Computed values

| crystal | symmetry | system | functional | remark | result | observed |
|---|---|---|---|---|---|---|
| Cd1 Mg1 Mo1 O6 Sr1 | F4̄3m, No. 216 | - | DFT-PBEsol | - | volume 12 Å³ per atom | - |
| As4 B3 In1 | P4̄m2, No. 115 | - | DFT-PBEsol | - | wavenumber of the lowest-lying optical phonon at the Brillouin zone centre (negative if imaginary) 45.75 cm^-1 | - |
| MgLu2HfO6 | R3 | - | mBEEF | - | volume 12 Å³ per atom | - |
| Al1 Ga1 In2 Se6 | P1, No. 1 | - | DFT-r2SCAN | - | volume 28 Å³ per atom | - |
| Ca2 O6 Sr1 Te1 | R3̄, No. 148 | - | DFT-PBEsol | - | Debye temperature from elastic constants 474.8 K | - |
| Cd3 S1 Te2 | P6₃mc, No. 186 | - | PBE0-1/3 | - | theoretical direct gap E_g,dir 2.185 eV | - |
| MgO | Fm-3m | +4.5% shear strain between [001] and [110] | DFT-r2SCAN | - | ΔE vs. the undeformed cell 9.199 meV per atom; shear stress τ 7.051 GPa | - |
| Ga2 Mg1 Te4 | P4̄2m, No. 111 | - | DFT-PBEsol | without LO-TO splitting | ω_max(Γ) 273 cm^-1 | - |
| Al1 Ga1 Zn2 Zr2 | P6̄m2, No. 187 | - | DFT-PBEsol | - | K_0 120 GPa | - |
| Al2 Mg1 Se4 | I4̄2m, No. 121 | +3% biaxial strain in the (001) plane, other dimensions held | DFT-r2SCAN | - | wavenumber of the lowest-lying optical phonon at the Brillouin zone centre (negative if imaginary) 96.11 cm^-1; average ε_∞ 4.842; orientationally averaged refractive index in the long-wavelength limit 2.200; signed birefringence (n_ε − n_ω) -0.091 | - |
| MgGeP2 | I-42d | - | DFT-HSE06 | - | theoretical direct gap E_g,dir 2.129 eV | MgGeP2 (sphalerite, F-43m): band gap 2.0 eV |
| Au10 Ta1 V1 | Imm2, No. 44 | - | PET-OMat-S (machine-learned potential) | not the ground state | Voigt–Reuss–Hill shear modulus 38.69 GPa; isotropic Young's modulus in the Voigt–Reuss–Hill (VRH) scheme 106.7 GPa; highest zone-center phonon frequency of the computed cell 177.2 cm^-1; E_mix (ref. TaAu₅ and VAu₅, both P6̄2m) 7.344 meV per atom; Poisson's ratio (Voigt–Reuss–Hill average) 0.378; v_L (polycrystal) 3.368 km s⁻¹ | - |
| SrMgAu2 | P4/mmm | - | MS-B86bl | - | volume 23 Å³ per atom | - |
| Be2Ge2P3Sb | C2 | - | DFT-HSE06 | - | theoretical VBM–CBM gap 1.0 eV | - |
| Mg2ZnCd2O5 | Imm2 | - | DFT (LDA) | - | volume 13 Å³ per atom | - |
| Ag1 Ba1 S3 Y1 | Cmcm, No. 63 | - | DFT (LDA) | - | volume 23 Å³ per atom | - |
| N1 O1 Sb1 | Cc, No. 9 | +1% biaxial strain in the (001) plane | rev-vdW-DF2 | doubtful: it relaxed to a cell whose proportions differ from the given one's by over 8%; without LO-TO splitting | ω_max(Γ) 735 cm^-1 | - |
| Cd3 Mg1 S1 Se3 | Pm, No. 6 | - | WC | - | theoretical VBM–CBM gap 0.9 eV | - |
| ScSbSe | P4/nmm | +1.5% uniaxial strain along [001] | MACE-MPA-0 (machine-learned potential) | - | volume 24 Å³ per atom | - |
| K3 Rb3 S2 Se3 Te1 | R3, No. 146 | - | DFT-r2SCAN | without LO-TO splitting | ω_max(Γ) 360 cm^-1 | - |
| Cs2CoCl6 | Fm-3m | - | DFT-HSE06 | doubtful: the cells may be in different spin or electronic states, so their differences needn't come from the stated change | theoretical VBM–CBM gap 0.0 eV | - |
| B1 Mg3 N3 | P4/mmm, No. 123 | -1.2% uniaxial strain along [001] | DFT-PBEsol | - | volume 11 Å³ per atom | unstrained B1 Mg3 N3 (P63/mmc): volume 12.46 Å³/atom (diffraction) |
| Au3 Bi1 H3 La3 P1 Sb1 | R3, No. 146 | - | PBEsol+D3 | - | theoretical VBM–CBM gap 0.5 eV | - |
| AgLaSn | P63/mmc | - | DFT-PBEsol | - | formation energy per atom -0.7 eV/atom | - |